DFT results

[LDA] Hf₂AlN MAX phase: average volume per atom = 15 Å³ per atom
[LDA] indium gallium aluminum antimonide InGaAlSb₃ [#156]: average volume per atom = 30 Å³ per atom
[HSE06] D022 VPt₃, [110] axis strained uniaxially by +0.75%: average volume per atom = 15 Å³ per atom; vs observed: unstrained VPt3 (I4/mmm): volume 14.36 Å³/atom (diffraction)
[DD-r2SCANH+SOC] LiYCl4 [C2/m], +2% uniaxial strain along [010]: theoretical E_gap = 7.1 eV
[PET-OMat-S (machine-learned potential)] Y2Se3 [C2/c]: G_Hill = 29.19 GPa, Hill-averaged Young's modulus = 72.15 GPa, VRH Poisson's ratio = 0.236, longitudinal acoustic velocity (polycrystalline average) = 4.224 km s⁻¹, transverse sound velocity vt of the polycrystalline aggregate = 2.483 km s⁻¹, ΘD (elastic) = 266.4 K
[MS1] silver copper gallium oxide AgCu₂GaO₄ [#121]: highest spin moment of any atom = 0.696 Bohr magnetons
[MACE-MPA-0 (machine-learned potential)] Sn₃Si₂Ge [#8]: average volume per atom = 28 Å³ per atom
[PBEsol] rubidium cesium niobium oxide RbCs₂NbO₄ [#121]: ΘD (elastic) = 147.8 K
[r2SCAN] Hf5Pt3 [P-4m2], +2% uniaxial strain along [001]: theoretical E_gap = 0.0 eV
[PET-MAD-S 1.6 (machine-learned potential)] HfNbCN [#51]: G_Hill = 156.7 GPa, Hill-averaged Young's modulus = 385.9 GPa, VRH Poisson's ratio = 0.232, longitudinal acoustic velocity (polycrystalline average) = 6.459 km s⁻¹, transverse sound velocity vt of the polycrystalline aggregate = 3.817 km s⁻¹, ΘD (elastic) = 558.0 K
[r2SCAN] cadmium magnesium oxide Cd₂Mg₅O₇ [#160]: theoretical E_gap = 1.5 eV
[mBEEF] 2H-ScCuO2 [P63/mmc]: theoretical E_gap = 2.7 eV; vs observed: ScCuO2 (3-layer polytype, R-3m): optical gap 3.88 eV (powder, UV-vis absorption spectra)
[PBEsol] strontium cadmium tin silicide SrCd₂SnSi [#107] (remark: without LO-TO splitting): highest phonon wavenumber at q = 0 (without LO–TO splitting) = 299 1/cm
[r2SCAN-L] tungsten titanium vanadium carbide WTi₂VC₄ [#25], with the lattice vectors of WMo₂VC₄: electronic density of states near the Fermi level (within about 0.2 eV) = 0.880 states/eV per atom
[HSE06] Sr2Ag2Al [Immm]: E_f = -0.3 eV/atom
[GFN1-xTB (tight binding)] ordered Ge₀.₇₅Si₀.₂₅ [#156], (0001) plane strained biaxially by +2%, remaining dimensions unchanged: theoretical E_gap = 0.2 eV
[LDA] Ba₃S₂Se [#164]: average volume per atom = 32 Å³ per atom
[r2SCAN] titanium molybdenum niobium carbide TiMoNbC₃ [#5]: volumetric mass density = 7.161 g/cm³, mean nearest-neighbour (NN) spacing = 2.175 angstrom, average distance between Mo and its 6 nearest neighbours = 2.200 angstrom
[r2SCAN] face-centered cubic Pt: electronic density of states near the Fermi level (within about 0.2 eV) = 1.783 states/eV per atom, average band velocity magnitude at EF = 4.294 10⁵ m/s, G_Hill = 52.57 GPa, Hill-averaged Young's modulus = 148.2 GPa, elastic stiffness coefficient c11 = 332.5 GPa, elastic stiffness coefficient c12 = 245.2 GPa; vs observed: shear modulus 63 GPa, Young's modulus 173 GPa (fcc, 293 K), C11 346.7 GPa (fcc, 298 K), C12 245.8 GPa (single crystal, 300 K, inelastic X-ray scattering)
[PET-MAD-S 1.6 (machine-learned potential)] Ba2SrAs2 [P-3m1]: bulk modulus K = 34 GPa
[MGGAC] KMg4Sb3 [P4/mmm]: electron effective mass = 0.40 mₑ
[PBEsol] rubidium indium scandium sulfide Rb₂InScS₄ [#10]: ΘD (elastic) = 298.1 K
[PBEsol] potassium palladium chloride K₂PdCl₄ [#123]: G_Hill = 8.27 GPa, Hill-averaged Young's modulus = 20.76 GPa, elastic stiffness coefficient c11 = 30.00 GPa, elastic stiffness coefficient c12 = 5.52 GPa, elastic stiffness coefficient c13 = 7.94 GPa
[B1WC] Sr2Sc2O5 [C2/m], at 5 GPa: theoretical smallest direct gap = 4.897 eV
[LDA] calcium thorium sulfide Ca₂ThS₄ [#65], [001] axis strained uniaxially by -3%: theoretical E_gap = 2.0 eV
[DD-r2SCANH] ordered Mg₀.₅Cd₀.₂₅Zn₀.₂₅Se [#8], (001) plane strained biaxially by +1.6%, remaining dimensions unchanged: theoretical smallest direct gap = 3.130 eV
[r2SCAN] monoclinic Cu₂GeS₃, [001] axis strained uniaxially by +0.8%: frequency of the lowest Γ-point optical mode (negative values denote imaginary frequencies) = 68.54 1/cm
[PET-OMat-S (machine-learned potential)] intermetallic Cu₄Ag [#12]: average volume per atom = 13 Å³ per atom
[HSE06] hafnium tungsten titanium nitride HfWTiN₃ [#164]: theoretical E_gap = 0.0 eV
[r2SCAN] potassium lithium cadmium telluride KLiCdTe₂ [#156]: average volume per atom = 32 Å³ per atom
[r2SCAN] silver phosphide AgP₂ [#14], -1% biaxial strain parallel to (100): longest P–neighbour distance in the first coordination sphere = 2.682 angstrom, strain along the (100) plane normal = 0.702 %
[LDA] intermetallic Ti₅Sn [#65] (remark: doubtful: it includes the strain energy of another functional's geometry): E_f = -0.2 eV/atom